First-principles data

When 3C-SiC (F-43m) is calculated with GGA-PBE, the volume is 10.7 Å³ per atom. Measurements on it find a volume of 10.35 Å³/atom (diffraction).